LaPd6Ga4 (P-6m2) / r2SCAN / theoretical band gap E_g 0.0 eV
AlSbTeO6 (P312) / r2SCAN+D4 / theoretical band gap E_g 2.3 eV
ThAl4C4 (P4/n) / r2SCAN / theoretical band gap E_g 0.4 eV
Ba16Ni15MnO32 (P2/m) / r2SCAN+U / theoretical band gap E_g 1.1 eV
chalcopyrite ZnSnAs2 (I-42d) / r2SCAN / theoretical band gap E_g 0.3 eV; vs lab value: band gap 0.73 eV
RbPt3In5Ga (Pmmn) / HSE06 / theoretical band gap E_g 0.0 eV
scheelite-type ScVO4 (I41/a) / HSE06 / theoretical band gap E_g 4.1 eV; vs lab value: ScVO4 (I41/amd): optical gap 3.49 eV (77 K, lowest band of the luminescence excitation spectrum)
Tb3H5Se2 (P63/mmc) / HSE06 (remark: 4f levels left out) / theoretical band gap E_g 1.7 eV
CaHfN2 (P4/nmm) / HSE06 / theoretical band gap E_g 2.9 eV
Ni2Cr3O12 (P21/c) / r2SCAN / theoretical band gap E_g 0.9 eV
LiRaBiTe3 (Cmcm) / r2SCAN+rVV10 / theoretical band gap E_g 1.4 eV
In2TiWB4O6N4 (P312) / HSE06 / theoretical band gap E_g 2.5 eV
KNbO2 (P-6m2) / r2SCAN / theoretical band gap E_g 1.4 eV
AcWN3 (R3c) / r2SCAN / theoretical band gap E_g 1.3 eV
Tl9GaTi3O12 (Pm) / HSE06 / theoretical band gap E_g 2.4 eV
Ge9Se2 (P-3m1) / DD-r2SCANH with spin-orbit coupling / theoretical band gap E_g 0.5 eV
CsMgBi (P63/mmc) / HSE06 with spin-orbit coupling / theoretical band gap E_g 0.0 eV
CaZr2N3 (Immm) / r2SCAN+rVV10 / theoretical band gap E_g 0.0 eV
SbO2(OH) (P-1) / HSE06 / theoretical band gap E_g 3.7 eV
HfTaO3N (P21) / HSE06 / theoretical band gap E_g 4.2 eV; vs lab value: Ta0.5Hf0.5N0.5O1.5 (alloy, P21/c): band gap 2.27 eV (diffuse reflectance)
Ba3Ta4O12 (P4/mmm) / r2SCAN / theoretical band gap E_g 0.0 eV
Li2HgSiTe2S2 (C2) / HSE06 / theoretical band gap E_g 2.0 eV
TcSi15N31F (R3) / HSE06 / theoretical band gap E_g 2.3 eV
Ca3MnN3 (P63/m) / HSE06 / theoretical band gap E_g 1.3 eV